First-principles data

hexagonal Cl$_{3}$CsMg [P6$_{3}$/mmc], point defect Rb$_{Cs}$, 1 in 6 by HSE06@PBE -> calculated widest gap near the Fermi level 6.441 eV, calculated gap between filled and empty levels 6.441 eV; vs measured: undoped Cl3CsMg (P63/mmc): band gap = 8.5 eV
trigonal SSnTe [P3m1], ultrathin sheet, 2 layers by rev-vdW-DF2 -> calculated band gap 0.00 eV